ZnGaPS in R3m, #160 (biaxially strained by -1.5% in the (0001) plane, cell otherwise fixed) was studied in WC, where its strain energy equals 5.671 meV atom⁻¹ and its mean in-plane stress (negative in compression) equals -3.183 GPa.

Within DFT (PBEsol), B5AlN6 in R3 is found to have a directionally averaged hole effective mass (harmonic mean) of 0.771 mₑ.

A sheet of WMoS4 (-1% biaxial strain in its plane) was studied in PBE0@PBE, where its electron affinity equals 3.3 eV.

Within PET-MAD-S 1.6 (machine-learned potential), WMoO6 in P4mm (-1.5% biaxial strain in the (001) plane) is found to have a wavenumber of the lowest-lying optical phonon at the Brillouin zone centre (negative if imaginary) of -123.0 cm^-1.

Within LAK, WGeSi in I4mm, #107 (+0.75% (001) biaxial strain) is found to have an electronic DOS in a window of about ±0.2 eV centered on the Fermi energy of 0.081 states/eV per atom, a strain energy of 2.328 meV atom⁻¹ and a mean in-plane stress (negative in compression) of 3.505 GPa.

Within SevenNet-l3i5+D3(BJ) (machine-learned potential), ordered AlP<sub>0.25</sub>As<sub>0.5</sub>Sb<sub>0.25</sub> in Amm2, #38 is found to have an arithmetic mean of the Voigt and Reuss shear moduli of 27.75 GPa, a Hill-averaged Young's modulus of 72.80 GPa, a ν (Hill average) of 0.311, a hardness (Vickers, empirical estimate) of 4.191 GPa, a polycrystalline longitudinal elastic wave velocity v<sub>l</sub> of 5.308 km s⁻¹ and a v<sub>t</sub> (polycrystal) of 2.778 km s⁻¹.

Sc<sub>4</sub>In<sub>3</sub>YN<sub>8</sub> in Pm, #6 was studied in r2SCAN meta-GGA, where its formation energy from the elements equals -1.3 eV per atom.

Within r2SCAN meta-GGA, HfCrN2 in P3m1 (on the lattice of HfWN2) is found to have a net spin moment of 0.8 μB/atom.

Ru<sub>4</sub>Pt<sub>2</sub>NiAl<sub>7</sub> in P4mm, #99 (ε = -2.4% along [110], all other strain components zero) was studied in DFT (PBEsol), where its electronic DOS in a window of about ±0.4 eV centered on the Fermi energy equals 0.440 states/eV per atom, its strain energy equals 9.304 meV atom⁻¹ and its stress along the uniaxial loading direction (positive for tension) equals -9.525 GPa.

Within HSE06 hybrid DFT, LuScAl<sub>2</sub>O<sub>6</sub> in I-42m, #121 is found to have a calculated direct band gap of 4.766 eV.

ordered Ge<sub>0.25</sub>Si<sub>0.75</sub>O<sub>2</sub> in C2/m, #12 (biaxially strained by +2% in the (100) plane, cell otherwise fixed) was studied in DFT (PBE), where its electron effective mass m* equals 0.39 mₑ.

YAgOSe in R3m, #160 was studied in DFT (PBEsol), where its unit-cell parameter a equals 3.802 Å, its c-axis lattice parameter equals 17.36 Å, its D<sub>calc</sub> equals 6.687 g cm⁻³ and its mean nearest-neighbour (NN) spacing equals 2.440 Å.

ordered In<sub>0.5</sub>Ga<sub>0.5</sub>AlS<sub>3</sub> in Cm, #8 was studied in DFT (PBE) (remark: doubtful), where its electron effective mass m* equals 0.46 mₑ.

ordered Ge<sub>0.5</sub>Sn<sub>0.5</sub>S<sub>0.5</sub>Te<sub>0.5</sub> in P4/mmm, #123 was studied in rev-vdW-DF2, where its atomic volume equals 26 Å3/atom.

CaMgNH in I4<sub>1</sub>md, #109 was studied in r2SCAN meta-GGA, where its atomic volume equals 13 Å3/atom.

SnSi<sub>2</sub>C<sub>3</sub> in P3m1, #156 was studied in DFT (PBE), where its compression modulus equals 174 GPa.

Pb2ZrHfO6 in Pmm2 (-1% biaxial strain in the (001) plane) was studied in r2SCAN meta-GGA (remark: doubtful), where its directionally averaged hole effective mass (harmonic mean) equals 0.578 mₑ.

SnSiGeO6 in P1 was studied in DFT (PBEsol), where its atomic volume equals 14 Å3/atom.

GaAl7N8 in Pm was studied in GLLB-SC, where its calculated direct band gap equals 5.935 eV.

Within B3LYP, GeSc<sub>2</sub>Te<sub>4</sub> in Cccm, #66 is found to have a calculated energy band gap of 1.4 eV.

ordered Hg<sub>0.5</sub>Zn<sub>0.5</sub>S in P3m1, #156 was studied in optB88-vdW (remark: doubtful: it includes the strain energy of another functional's geometry), where its formation energy from the elements equals -0.5 eV per atom.

ζ′-Au<sub>5</sub>Sn (-0.8% (10-10) biaxial strain) was studied in DFT (PBEsol) (remark: doubtful), where its strain energy equals 0.886 meV atom⁻¹.

NaMgAs in P4/nmm, #129 (+2.4% (001) biaxial strain) was studied in SevenNet-0+D3(BJ) (machine-learned potential), where its wavenumber of the lowest-lying optical phonon at the Brillouin zone centre (negative if imaginary) equals 86.89 cm^-1.

PbSn<sub>2</sub>Se<sub>3</sub> in P-3m1, #164 (uniaxial strain ∥ [0001]: -3%) was studied in SevenNet-l3i5 (machine-learned potential), where its strain energy equals 2.644 meV atom⁻¹ and its stress along the uniaxial loading direction (positive for tension) equals -0.960 GPa.

Within DFT (PBEsol), TaC in P-62m, #189 is found to have an electronic DOS in a window of about ±0.2 eV centered on the Fermi energy of 0.597 states/eV per atom.

GaAl2AsSb2 in P3m1 was studied in DFT (PBE), where its formation energy from the elements equals -0.2 eV per atom.

Within SevenNet-0+D3(BJ) (machine-learned potential), anti-La2O3-type Mg<sub>3</sub>Sb<sub>2</sub> (-1% (10-10) biaxial strain) is found to have a wavenumber of the lowest-lying optical phonon at the Brillouin zone centre (negative if imaginary) of 77.57 cm^-1.

Within DFT (PBE), YAlO<sub>3</sub> in P6<sub>3</sub>/mmc, #194 (same cell size and shape as InAlO<sub>3</sub>) is found to have a directionally averaged hole effective mass (harmonic mean) of 1.286 mₑ.

gamma-TiH in P42/mmc was studied in revPBE, where its electronic DOS in a window of about ±0.2 eV centered on the Fermi energy equals 0.571 states/eV per atom and its average electron speed at the Fermi level equals 2.479 10⁵ m/s.

A sheet of CdPb5O6 (+1% uniaxial strain in its plane, at right angles to a shortest lattice vector, other dimensions held) was studied in revPBE, where its electron affinity equals 1.8 eV.

Experimentally, unstrained BAs (zinc blende, F-43m) has a highest zone-centre phonon of 697.7 cm⁻¹ (single crystal, Raman spectroscopy). Within rev-vdW-DF2, BAs in P6<sub>3</sub>/mmc, #194 (+0.5% (0001) biaxial strain) (remark: without LO-TO splitting) is found to have a maximum zone-center phonon frequency (no LO-TO splitting) of 797 cm^-1.

Within DFT (PBEsol), GdRu<sub>2</sub>Ge<sub>2</sub> in I4/mmm, #139 (+0.5% (001) biaxial strain) is found to have a (001) out-of-plane strain of -0.487 %.